Calculated properties

- Al3GaP2Br2, nanosheet: PBEsol+SOC (remark: doubtful) E_vac − EF 4.68 eV
- NiAl3 (R-3m), (11-20) surface, 5.7 Å film: DFT-PBE E_vac − EF 4.28 eV
- pyrite-type iridium dioxide (110) surface, 5.2 Å thick layer: vdW-DF2 (remark: doubtful: the cells may differ in a second way, such as a distortion that only some of them made, so their differences needn't come from the stated change) E_vac − EF 5.50 eV
- PtCu2Al2 (001) surface (C2/m), 17.8 Å thick layer: DFT-PBEsol E_vac − EF 3.86 eV
- PtAgCu3 (11-20) surface (R3m), 8.2 Å thick layer: AM05 E_vac − EF 4.16 eV
- 1T-titanium diselenide, nanosheet, 3-layer-thick film: optB86b-vdW E_vac − EF 5.52 eV
- L21 Co2FeAl (110) surface, 4.0 Å thick layer: DFT-PBE E_vac − EF 4.68 eV
- WCrSi4 (100) surface (Cmmm), 6.6 Å thick layer: DFT (LDA) (remark: doubtful) E_vac − EF 4.55 eV
- ThSbTe (100) surface (P4/nmm), 10.9 Å thick layer: DFT-r2SCAN E_vac − EF 4.06 eV
- HfC, (001) film, about 12 Å thick: DFT-PBE E_vac − EF 4.16 eV
- body-centered cubic thallium metal (111) surface, 5.7 Å thick layer: DFT-PBEsol E_vac − EF 3.76 eV; vs measured: Tl (β, Im-3m): work function = 3.78 eV (polycrystal, 533 K, photoemission)
- NbMo2 (Fmmm), (100) surface, 7.9 Å film: DFT-PBEsol E_vac − EF 4.07 eV
- Nb2CN (110) surface (P4/mmm), 4.4 Å thick layer: DFT-PBEsol E_vac − EF 3.35 eV
- HfSeTe, As substituting for Te in a sheet, 25% As: WC (remark: doubtful) E_vac − EF 5.36 eV
- PdTe2, (10-10) film, about 10 Å thick, with S for the outermost Te: DFT (LDA) E_vac − EF 5.70 eV
- Ca2N (R-3m), (11-20) surface, 8.9 Å film: r²SCAN+D3(BJ) E_vac − EF 2.27 eV; vs measured: Ca2N (R-3m): work function = 3.5 eV (photoemission)
- PtNiTe2 (11-20) surface (R3m), 5.8 Å thick layer: DFT-PBEsol E_vac − EF 4.80 eV
- VSi (010) surface (Amm2), 7.5 Å thick layer: revPBE E_vac − EF 3.95 eV
- indium, slab cut parallel to the (001) plane, ca. 12 Å thick, outermost indium exchanged for gold: DFT-PBEsol E_vac − EF 3.88 eV
- fluorite-type AuGa2 (110) surface, 11.0 Å thick layer: PBE+D3 E_vac − EF 4.50 eV
- Li2AgSn2 (001) surface (I41/amd), 14.9 Å thick layer: DFT-PBEsol E_vac − EF 3.94 eV
- FeBC (10-10) surface (P63mc), 7.1 Å thick layer: DFT-PBE E_vac − EF 4.17 eV
- Zr6CN5 (010) surface (Cmmm), 20.6 Å thick layer: DFT-PBE E_vac − EF 2.03 eV
- elemental silver, slab cut parallel to the (11-20) plane, ca. 7 Å thick, outermost silver exchanged for gold: r²SCAN+D3(BJ) (remark: doubtful) E_vac − EF 4.87 eV
- iron(III) oxide (0001) surface (R-3c), 6.6 Å thick layer: r²SCAN+rVV10 (remark: doubtful) E_vac − EF 4.13 eV; vs measured: Fe2O3 (α, R-3c): work function = 5.4 eV (single crystal, (0001) face, polished and annealed)
- Ra (Im-3m), (110) surface, 10.7 Å film: DFT-PBEsol E_vac − EF 2.38 eV
- NiAgCu2 (100) surface (I-4m2), 3.7 Å thick layer: DFT (LDA) E_vac − EF 4.95 eV
- SnBiSbS4, neutral missing Sn atom in a sheet, calculated in a cell of 28 atoms: DFT-PBEsol (remark: doubtful) E_vac − EF 5.64 eV
- TlGaTeS (R3m), nanosheet, 4-layer-thick film: PBE+D3(BJ) E_vac − EF 4.56 eV
- Li2GaPTe, slab cut parallel to the (110) plane, film thickness ~10 Å, plane indexed on the ordered lattice, Ag replacing the outermost Li atoms: revPBE E_vac − EF 4.58 eV
- FePtNi2 (110) surface (Pmmm), 4.2 Å thick layer: DFT-r2SCAN E_vac − EF 5.11 eV
- Sr2CuO2I2 (I4/mmm), nanosheet, 1L: DFT (LDA) E_vac − EF 6.32 eV